As measured, CaMnO3 (Pnma) has an optical gap of 1.55 eV (at room temperature, from the onset of optical conductivity). At the mBJ level, CaMnO3 (Pnma) (spins alternating (110) planes) shows a calculated smallest direct gap of 2.061 eV.
According to PBEsol, marcasite-type RuP2 (No. 58) (pressurized to 8 GPa) has a calculated smallest direct gap of 0.998 eV.